First-principles data

## In3PAs2 in Pmm2, -2% biaxial strain in the (001) plane
rev-vdW-DF2 results
calculated band gap: 0.00 eV
experimental value: unstrained In3PAs2 (alloy, F-43m): band gap 0.7 eV (0 K, transmission edge and photoluminescence)

## ZrCaO3 in P4mm, tetragonal
LDA results
hole mass (harmonic mean over directions): 1.587 m_e

## Sn2K2Si2O7 in P-3m1, trigonal
HSE06@PBE results
calculated smallest direct gap: 4.136 eV

## zinc-blende InSb in F-43m, cubic, (111) in-plane biaxial strain of -2%
GGA-PBE results
lattice constant a: 6.574 Å
density: 5.535 g/cm³
mean distance to the nearest neighbour: 2.840 Å
shortest distance from Sb to its first shell of neighbours: 2.840 Å
longest distance from Sb to its first shell of neighbours: 2.867 Å
strain normal to the (111) plane: 1.156 %
experimental value: unstrained InSb (F-43m): density 5.775 g/cm³ (298 K); unstrained InSb (cubic, F-43m): a = 6.479 Å

## PbCsBrCl2 perovskite in P4/mmm, tetragonal
PET-MAD-S 1.6 (machine-learned potential) results
volume: 38.3 Å³ per atom

## SnGe2SiO8 in C2/m, monoclinic, (001) in-plane biaxial strain of +0.5%
r²SCAN results
mean electron mass: 0.28 electron masses

## rutile SnO2, (001) in-plane biaxial strain of +2.4%
rigid-ion Morse (force field) results
volume: 12.4 Å³ per atom
experimental value: unstrained SnO2 (P42/mnm): volume 11.92 Å³/atom (diffraction)

## In2Sc2YN5 in Cm, monoclinic, (001) in-plane biaxial strain of -1%
GGA-PBE results
mean electron mass: 0.44 electron masses